crystal  space group  case  lab value  functional  volume per atom [Å3/atom]
GeSiO4  P-6m2  at 2 GPa  -  PBEsol  19
LaAl2Ge2  P-3m1  +1.5% biaxial strain in the (0001) plane  unstrained LaAl2Ge2 (P-3m1): volume = 22.43 Å³/atom (diffraction)  r2SCAN  23
trigonal ordered Si0.25Ge0.75  P3m1  +1.5% biaxial strain in the (0001) plane  -  MACE-MPA-0 (machine-learned potential)  23
Ti3HfCN3  R3m  +1% biaxial strain in the (0001) plane  -  PET-OMat-S (machine-learned potential)  10